Calculated properties

We ran PBEsol on monoclinic Bi3Cs3SeS5 (Cm) and found that its electron effective mass m* is 0.21 m0.

When rhombohedral GaSb3Se4Te2 (R3m) (+1.6% (0001) biaxial strain) is calculated with BEEF-vdW, the strain energy is 3.375 meV per atom and the half-trace of the in-plane stress tensor (compression negative) is 1.087 GPa.

We ran PBEsol on rhombohedral cadmium cyanamide (CdCN2) (R-3m) (+0.8% (11-20) biaxial strain) and found that its calculated direct gap Eg,dir is 2.381 eV.

We ran PET-MAD-S 1.6 (machine-learned potential) on rhombohedral ScSr2 (R-3m) and found that its polycrystalline shear modulus in the Voigt-Reuss-Hill approximation is 6.82 GPa, its Hill Young's modulus EH is 18.00 GPa, its elastic constant C11 is 26.24 GPa, its elastic constant C12 is 17.71 GPa, its elastic constant C13 is 3.84 GPa and its elastic constant C33 is 47.30 GPa.

We ran PBEsol on Sr3BeN2O (P4/mmm) (on the lattice of Ca3BeN2O) and found that its calculated band-gap energy is 0.76 eV.

We ran LDA on tetragonal Ti2GeAsTe2 (P-4m2) and found that its lowest Γ-point phonon frequency excluding acoustic modes (imaginary reported as negative) is 71.55 1/cm.

When cubic BiAuCa2 (Fm-3m) ((001)-plane biaxial strain: -2.25%, cell clamped out of plane) is calculated with PBEsol, the strain energy is 10.70 meV per atom and the half-trace of the in-plane stress tensor (compression negative) is -2.956 GPa.

We ran SevenNet-l3i5 (machine-learned potential) on BaPtGa (P63/mmc) and found that its lowest Γ-point phonon frequency excluding acoustic modes (imaginary reported as negative) is 33.57 1/cm.

When Cs6B2AsP3 (P1) is calculated with PBEsol, the polycrystalline shear modulus in the Voigt-Reuss-Hill approximation is 6.71 GPa, the Hill Young's modulus EH is 17.67 GPa, the ν (Hill average) is 0.316, the vL (polycrystal) is 2.556 km/s and the polycrystalline shear wave velocity is 1.326 km/s.

When Zr2NbCo6Sn3 (Immm) is calculated with PBEsol, the E_form is -0.35 eV/atom.

When cubic InIrFeHf (F-43m) (+2.4% (110) biaxial strain) is calculated with HSE06, the average volume per atom is 16.5 Å^3/atom.

When Si3As4 (Fd-3m) is calculated with LDA, the mean density of states in a window of roughly ±0.4 eV centred on EF is 0.432 states/eV per atom.

We ran vdW-DF-cx on fct iron platinum (with the lattice vectors of RuPt) and found that its magnetic moment is 1.64 μ_B/atom. As measured, unstrained FePt (P4/mmm) has a net moment of 1.7 μB/atom.

When hexagonal Ga2Ag4ZrSc (P-6m2) (with the lattice vectors of ScZrPd4Ga2) is calculated with r2SCAN, the average distance from each atom to its closest neighbor is 2.637 Å and the mean Ag-site bond distance (CN = 11) is 2.791 Å.

We ran PET-OMat-S (machine-learned potential) on trigonal PbBe2S3 (P-3m1) and found that its incompressibility is 80 GPa.

When tetragonal Al2NiCo2Mo (I4mm) is calculated with SevenNet-l3i5 (machine-learned potential), the E_form is -0.38 eV/atom.

We ran HSE06 on CaHfF6 (Fm-3m) and found that its calculated direct gap Eg,dir is 9.525 eV.

When tetragonal Rh2MoW (I4/mmm) is calculated with LDA, the calculated band-gap energy is 0.00 eV.

We ran GFN1-xTB (tight binding) on orthorhombic GeSi5C2 (Pmm2) (+2.4% axial strain in the [100] direction) and found that its strain energy is 5.465 meV per atom and its uniaxial normal stress (compression negative) is 4.476 GPa.

When Gd2S3-type Sc2O3 (Pnma) is calculated with r2SCAN+D3(BJ)-ATM, the one-third of the trace of the high-frequency dielectric tensor is 5.148 and the long-wavelength index of refraction (isotropic average) is 2.269. In experiments on Sc2O3 (Ia-3), the electronic permittivity is 4 (from n squared). In experiments on Sc2O3 (cubic, Ia-3), the refractive index is 1.9943 (at 589 nm).

When Sc2GaAlN4 (P4/mmm) is calculated with r2SCAN, the calculated band-gap energy is 0.78 eV.

We ran PBEsol on trigonal InHgKBr6 (P312) (remark: without LO-TO splitting) and found that its highest-frequency Γ mode without LO–TO splitting is 180 1/cm.

We ran WC on rhombohedral BiEr2Te (R-3m) (with the lattice vectors of Y2BiTe) and found that its magnetic moment is 1.23 μ_B/atom.

We ran r2SCAN+D3(BJ) on triclinic Y2Cl2I3Br (P1) (with the lattice vectors of Sc2Cl2I3Br) (remark: without LO-TO splitting) and found that its highest-frequency Γ mode without LO–TO splitting is 269 1/cm.